Calculated properties

We ran LDA on laffittite (AgHgAsS3) and found that its computed lowest direct bandgap is 1.214 eV. As measured, it has a band gap of 1.9 eV (powder).
We ran LDA on an atomically thin sheet of zirconium(IV) sulfide and found that its conduction band minimum below the vacuum level is 5.58 eV.
We ran PET-MAD-S 1.6 (machine-learned potential) on SnSiO4 (Pmn21) (+2.4% biaxial strain in the (001) plane) and found that its strain-induced change in total energy is 14.23 meV per atom and its mean in-plane stress σ_∥ (positive = tensile) is 9.501 GPa.
We ran LDA on Mn3Fe2Ni5 (P4/mmm) (+1.5% biaxial strain in the (001) plane) and found that its computed band gap is 0.00 eV.
We ran r2SCAN on an atomically thin sheet of vanadium(III) oxybromide (on the lattice of TiOBr) and found that its net magnetic moment μ is 0.67 μ_B/atom.
When MgZn5O6 (R3) (-1% biaxial strain in the (0001) plane) is calculated with vdW-DF-cx, the m_e* is 0.19 m_0.
When ordered Zr0.5Hf0.5O2 (P-4m2) (-1% biaxial strain in the (001) plane) is calculated with PBE, the computed lowest direct bandgap is 4.404 eV.
We ran r2SCAN+rVV10 on Ti4S2Se3Te3 (P3m1) and found that its density of states within about 0.4 eV of the Fermi energy is 0.432 states/eV per atom.
When NaCrSe2 (R-3m) (+3% biaxial strain in the (0001) plane) is calculated with PBE+U, the net magnetic moment μ is 0.75 μ_B/atom. In the lab, unstrained NaCrSe2 (R-3m) shows a saturation moment per atom of 0.75 μB (single crystal, in a saturating field, 2 K, SQUID magnetometry).
We ran optB88-vdW on CoSi2 (P-3m1) (at 4 GPa) and found that its computed band gap is 0.00 eV.
We ran PBEsol on Ag2MgHgAs2S6 (P1) (-0.75% uniaxial strain along [100]) and found that its reciprocal of the direction-averaged inverse hole effective mass is 0.871 m_0, its strain-induced change in total energy is 0.221 meV per atom and its σ (uniaxial, tension positive) is -0.424 GPa.
When CdHgTe2 (P3m1) (-1% uniaxial strain along [11-20]) is calculated with Stillinger-Weber (force field), the lowest optical phonon frequency at Γ (imaginary shown as negative) is 45.18 cm⁻¹.